## FeB in P6̄m2
DFT (r2SCAN) results
volume per atom: 8.0 Å³/atom
lab value: FeB (Pnma): volume = 8.23 Å³/atom (300 K, diffraction)

## (001) Cs₂TlP₇ surface in Cm
r2SCAN+rVV10 results
remark: may be polar
surface energy: 0.47 J m-2

## NaTaSe₂ in P6₃/mmc
r2SCAN+rVV10 results
net spin moment: 0.00 μB/atom

## Ba₃Nb₃W₂O₁₅ in P4/m
optB86b-vdW results
volume per atom: 13.7 Å³/atom

## (SF₃)(BF₄) in I23
HSE06+D3 results
calculated E_g^dir: 7.89 eV
crystallographic density D_x: 1.22 g/cm³
E_hull (compound itself excluded from the hull): 18 meV/atom

## YPaO₄ in I4₁/amd
hybrid DFT (HSE06) results
net spin moment: 0.00 μB/atom

## Ba4La2Zn in I4/mmm
DFT (r2SCAN) results
calculated energy band gap: 0.00 eV

## wurtzite-stannite Cu₂MgSiSe₄
hybrid DFT (HSE06) results
net spin moment: 0.00 μB/atom

## NbO₂ in I4₁/amd
r2SCAN+rVV10 results
volume per atom: 11.7 Å³/atom
lab value: NbO2 (I41/a): volume = 11.69 Å³/atom (diffraction)

## ordered GaSb₀.₅As₀.₅ in Pmn2₁, start: r²SCAN, carriers: holes
G₀W₀@r2SCAN results
m_h* (G0W0, lightest direction): 0.08 m_e
G₀W₀ quasiparticle hole mass in the direction of largest mass: 0.58 m_e
assured hole density-of-states effective mass (G0W0): 0.21 m_e
N_v*K* (holes, G_0W_0): 1.2
assured hole Fermi-surface complexity factor N_v*K* at the G₀W₀ level: 1.2

## LiNbO3-type NiTiO₃
DFT (r2SCAN) results
net spin moment: 0.00 μB/atom
lab value: NiTiO3 (R-3): saturation moment per atom = 0.446 μB (in a saturating field, 1.5 K, pulsed-field magnetisation)

## ordered CsHg₀.₇₅Zn₀.₂₅InTe₃ in C2/c
DFT (r2SCAN) results
shear modulus μ: 8 GPa
elastic modulus: 22 GPa